Calculated properties

Pb2HfTiO6 (space group No. 123), at 5 GPa / GGA-PBE / lattice constant a: 4.044 Å / lattice constant c: 8.003 Å / density: 9.350 g/cm³ / mean distance to the nearest neighbour: 2.142 Å
In2TeSe (space group No. 160) / PBE+D3(BJ) / volume: 31.9 Å³ per atom
cubic PbHfO3 / PW91 / mean electron mass: 0.28 electron masses
GeSi3 (space group No. 10), -0.8% biaxial strain in the (100) plane / Tersoff (force field) / lowest optical phonon at the zone centre (negative if imaginary): 135.3 cm⁻¹
MoSeTe (space group No. 44), Imm2 order with 65% unlike pairs / PBE+D2 / mean electron mass: 0.56 electron masses
Mg2ZnO3 (space group No. 71), +4.5% biaxial strain in the (001) plane / GGA-PBEsol / energy relative to the unstrained cell: 38.94 meV/atom / mean in-plane stress, positive in tension: 14.07 GPa
Sn3GeO8 (space group Cmmm), +2% uniaxial strain along [010] / rigid-ion Morse (force field) / volume: 11.4 Å³ per atom
AgAu3 (space group No. 221), on the lattice of CuAu3 / PET-OMat-S (machine-learned potential) / lowest optical phonon at the zone centre (negative if imaginary): 99.11 cm⁻¹
MgSiO3 (space group No. 12) / rigid-ion Morse (force field) / shear modulus (Hill average): 81.20 GPa / Young's modulus (Hill average): 205.2 GPa / Poisson's ratio (Hill average): 0.264 / longitudinal speed of sound in a polycrystal: 8.778 km/s / transverse speed of sound in a polycrystal: 4.973 km/s / elastic Debye temperature: 760.3 K [measured: MgSiO3 (Pbca): Poisson's ratio = 0.215 (295 K, Voigt-Reuss-Hill average of measured elastic constants); MgSiO3 (orthorhombic): transverse speed of sound = 4.864 km/s (single crystal, 298 K, Hill average from single-crystal elastic constants, Brillouin scattering); MgSiO3 (perovskite (GdFeO3 type), Pnma): shear modulus = 184.2 GPa (Hill average); MgSiO3 (perovskite, Pnma): longitudinal speed of sound = 10.93 km/s (isotropic aggregate value); MgSiO3 (phase not stated): Young's modulus = 90 GPa (ceramic), Debye temperature = 710 K]
TaGeSi (space group No. 8), on the lattice of WGeSi / GGA-PBE / density of states within about 0.2 eV of the Fermi level: 0.253 states/eV per atom
Sr2HfZrO6 (space group No. 25) / r²SCAN (remark: doubtful) / hole mass (harmonic mean over directions): 1.280 m_e
Mn2NiAg (space group No. 123) / GGA-PBE / volume: 14.5 Å³ per atom
MnFeCoNi (space group No. 25), -1.6% biaxial strain in the (001) plane / PET-OMat-S (machine-learned potential) / volume: 10.4 Å³ per atom
CuInTe2 (space group No. 122) / DFT-LDA (remark: doubtful: the gap is so narrow that the bands may be crossed or inverted) / calculated band gap: 0.09 eV [measured: band gap = 0.98 eV (chalcopyrite)]
Co3NiSi8 (space group Pmmm) / MACE-MPA-0 (machine-learned potential) / energy of formation: -0.47 eV per atom
CdIn2Se2Te2 (space group No. 5) / GGA-PBE / transverse speed of sound in a polycrystal: 1.571 km/s / elastic Debye temperature: 161.2 K
Tl6SiGeF14 (space group No. 65) / PET-OMat-S (machine-learned potential) / volume: 18.1 Å³ per atom
6H-ZnS, -1.5% biaxial strain in the (0001) plane / PBE+D3(BJ)+U / mean electron mass: 0.19 electron masses [measured: unstrained ZnS (phase not stated): electron mass = 0.28 m_e (at Γ)]
gray tin (Sn), +0.8% uniaxial strain along [001] / GGA-PBEsol / calculated band gap: 0.00 eV [measured: unstrained Sn (α, Fd-3m): band gap = 0.0 eV (0 K)]
HfVS4, free-standing 2D crystal / GGA-PBEsol / work function: 5.90 eV
KLuS2 (space group R-3m), at 1 GPa / DFT-LDA / hole mass (harmonic mean over directions): 0.443 m_e
Lu2Ge2O5 (space group No. 164) / rVV10 (remark: without LO-TO splitting) / top optical phonon: 473 cm⁻¹
NiSi2 (space group Fm-3m), at 4 GPa / GGA-PBE / density of states within about 0.2 eV of the Fermi level: 0.296 states/eV per atom / mean Fermi velocity: 6.691 10⁵ m/s
Al4Sb3P (space group No. 215) / GGA-PBE / calculated smallest direct gap: 0.955 eV
KLiNb2O6 (space group R3) / GGA-PBEsol / energy of formation: -2.61 eV per atom
rhombohedral ScCuO2, +2.25% shear strain between [11-20] and [1-100] / GGA-PBEsol / energy relative to the unstrained cell: 1.433 meV/atom / shear stress: 1.625 GPa
Ga4SeS3, free-standing 2D crystal, -1.6% uniaxial strain in its plane, at right angles to a shortest lattice vector / r²SCAN+D3(BJ) / energy relative to the unstrained cell: 2.125 meV/atom / uniaxial stress, positive in tension: -1.347 N/m
zincblende BP (space group No. 216), +3% uniaxial strain along [111] / r²SCAN (remark: without LO-TO splitting) / top optical phonon: 811 cm⁻¹ [measured: unstrained BP (zinc blende, F-43m): highest zone-centre phonon = 794 cm⁻¹ (300 K, Raman scattering)]
CaPbZr2S6 (space group Pmm2) / PET-MAD-S 1.6 (machine-learned potential) (remark: without LO-TO splitting) / top optical phonon: 412 cm⁻¹
B6N5P (space group No. 8) / GGA-PBE / energy of formation: -0.73 eV per atom
BaPtBi (space group No. 187), at 2 GPa / r²SCAN / calculated band gap: 0.00 eV
BaYMn2O5 (space group No. 123), no spin / LAK (remark: doubtful: it includes the strain energy of another functional's geometry) / energy relative to the ferromagnetic start: 2796 meV per Mn atom